{"compound": "ikunolite (Bi4S3)", "method": "r2SCAN+rVV10", "interband ε2 at 3 eV": 22, "interband ε2 at 5 eV": 5.9}
{"compound": "MgPd3Zn3", "space_group": "R-3m, rhombohedral", "method": "r2SCAN", "resistivity × MFP, worst axis [×10⁻¹⁶ Ω m²]": 13.3}
{"compound": "CsBaRhH6", "space_group": "F-43m, cubic", "method": "HSE06", "theoretical bandgap energy [eV]": 4.0}
{"compound": "BiSbF8", "space_group": "P2_1/m, monoclinic", "method": "r2SCAN+rVV10", "average Bader charge of Bi [e]": 2.32, "average Bader charge of Sb [e]": 3.41, "average Bader charge of F [e]": -0.72}
{"compound": "K3CuPd2F9", "space_group": "C2/m", "method": "r2SCAN+U", "principal EFG component Vzz at the Cu site [×10²¹ V/m²]": 26.9, "copper electric field gradient (EFG) asymmetry parameter": 0.01, "magnitude of the Cu quadrupole coupling constant [MHz]": 143, "highest nuclear quadrupole resonance frequency of copper [MHz]": 71.5}
{"compound": "LiH", "space_group": "Fm-3m", "method": "r2SCAN", "modulus of elasticity in shear [GPa]": 44.5, "tensile modulus [GPa]": 94.7, "Poisson's ratio ν": 0.07, "mass density [g/cm3]": 0.82, "bulk modulus of elasticity [GPa]": 36.3, "universal anisotropic index": 0.17, "experiment": "shear modulus = 35.6 GPa (polycrystal, 298 K, 7Li isotope, ultrasound), Young's modulus = 76 GPa (polycrystal, 298 K, 7Li isotope, ultrasound), Poisson's ratio = 0.106 (isotropic average of measured elastic constants), density = 0.764 g/cm³, bulk modulus = 32.35 GPa (298 K, adiabatic)"}
{"compound": "BaYAlSe4", "space_group": "P2_1/m, monoclinic", "method": "r2SCAN+rVV10", "energy separation between the two highest valence bands [eV]": 0.31}
{"compound": "Ag5Zn2Ga4", "space_group": "C2/m, monoclinic", "method": "r2SCAN", "n(Ga 4p) per atom summed over filled states": 2.5, "Ga 4p-band center vs. EF (occupied states) [eV]": -3.80}
{"compound": "Li3NpPu2Te6", "space_group": "C2/m, monoclinic", "method": "r2SCAN+rVV10", "n(Np 6d) per atom summed over filled states": 2.0, "n(Np 5f) per atom summed over filled states": 4.2, "normalized first moment of the occupied Np 5f projected density of states about the VBM [eV]": -0.69, "n(Pu 6d) per atom summed over filled states": 2.1, "n(Pu 5f) per atom summed over filled states": 5.4, "normalized first moment of the occupied Pu 5f projected density of states about the VBM [eV]": -0.95}
{"compound": "Nb2PdSe4S2", "space_group": "C2/m", "method": "r2SCAN+rVV10", "real permittivity ε′ at 633 nm": 14, "imaginary relative permittivity (2nk) at 633 nm": 8.4}
{"compound": "Hf2Be17", "space_group": "P63/mmc", "method": "r2SCAN", "real permittivity ε′ at 633 nm": 1.9, "imaginary relative permittivity (2nk) at 633 nm": 20}
{"compound": "Ti4RhPt3", "space_group": "Pm, monoclinic", "method": "r2SCAN", "unscreened free-carrier plasma energy ħω_p [eV]": 2.91, "minimum unscreened ħω_p over polarizations [eV]": 2.85, "lowest volume plasmon energy Ep [eV]": 12.32, "solar energy absorption of an opaque layer [%]": 45, "daylight transmission at 10 nm thickness [%]": 19, "width of the hyperbolic frequency range [eV]": 0.00}
{"compound": "Fe2NiPt3", "space_group": "Cmmm, orthorhombic", "method": "r2SCAN", "CIE L*": 83, "CIE 1976 a* coordinate": 0.00, "yellowness (b*)": -2, "C* value in CIELAB color space": 2}
{"compound": "NaCu2NpCl8", "space_group": "P-1, triclinic", "method": "r2SCAN+rVV10 shifted to the HSE06 gap", "theoretical absorption onset energy minus bandgap [eV]": 0.11, "lowest photon energy with direct absorption coefficient α_dir ≥ 10 μm⁻¹ [eV]": 1.06, "direct optical absorption coefficient α at λ = 589 nm [per μm]": 2.5, "η_max of an ideal 0.5 μm thick solar cell (direct transitions only) [%]": 24.7}
{"compound": "HfCu2Ga2", "space_group": "I4/mmm", "method": "r2SCAN", "N(EF) with SOC [per eV per atom]": 0.34}
{"compound": "ScAuGa2", "space_group": "P4/mmm", "method": "r2SCAN", "dNN(Au–Ga) [Å]": 2.90, "dNN(Sc–Ga) [Å]": 2.90}